Simulation summary

Na₂Te (disodium telluride) (Pnma, orthorhombic) by HSE06 -> theoretical Eg (direct) 2.351 eV
PbHfO₃ (lead hafnium oxide) (Pm3̄m, cubic), on the lattice of PbTiO3 by GLLB-SC -> theoretical Eg (direct) 4.496 eV; vs expt.: unstrained PbHfO3 (perovskite, Pbam): band gap 3.4 eV (optical measurement)